Compound, Space group, System, Method, Result, experiment
LiCoF4, P21/c, spins alternating (001) planes, PBE+U, highest spin moment of any atom 3.184 μB, "LiCoF4 (P21/c): ordered moment = 3.62 μB (for Co, 2 K, neutron powder diffraction)"
LiFeS2, C2/m, -1.5% biaxial strain in the (001) plane, PBEsol, highest spin moment of any atom 0.890 μB; total energy per atom referenced to zero strain 4.516 meV/atom; direction-averaged in-plane stress σ_ip (positive for tension) -3.295 GPa, -